Calculated properties

| crystal | space group | theory | mean atomic volume [Å³/atom] | experiment |
|---|---|---|---|---|
| YMgIr<sub>4</sub> | No. 216 | r²SCAN | 17.1 | - |
| CaYPS | No. 123 | r²SCAN | 23.0 | - |
| PdZr<sub>2</sub>Se<sub>2</sub>S<sub>4</sub> | No. 164 | r²SCAN+rVV10 | 22.5 | - |
| NaCu<sub>2</sub>S<sub>2</sub> | No. 58 | r²SCAN+rVV10 | 17.8 | - |
| ThSe<sub>2</sub> | No. 11 | rev-vdW-DF2 | 25.3 | ThSe2 (Pnma): volume 25.41 Å³/atom (diffraction) |
| tetragonal LaVO<sub>4</sub> | No. 141 | r²SCAN | 15.2 | LaVO4 (P21/c): volume 13.91 Å³/atom (diffraction) |
| MoSiN<sub>2</sub>S | No. 156 | r²SCAN | 13.0 | - |
| NaLiB2O4 | R3 | r²SCAN | 9.8 | - |
| Bi2WO6 | Fmm2 | r²SCAN+D4 | 13.7 | Bi2WO6 (Pca21): volume 13.55 Å³/atom (diffraction) |
| Cs2PbSnF6 | R3 | r²SCAN+rVV10 | 21.4 | - |
| Na<sub>2</sub>BaSb<sub>4</sub>O<sub>8</sub> | No. 81 | r²SCAN | 23.4 | - |
| SrPb(CO3)2 | R3m | r²SCAN | 13.0 | - |
| SrHfO3 | P4/mbm | r²SCAN | 13.7 | - |
| BeB2Se4 | I-42m | r²SCAN | 16.9 | - |
| Na20Sr6Pt3 | P-3 | GGA-PBEsol | 36.9 | - |
| Ga<sub>2</sub>S<sub>3</sub> | No. 166 | r²SCAN+D4 | 18.9 | Ga2S3 (Cc): volume 21.34 Å³/atom (294 K, diffraction) |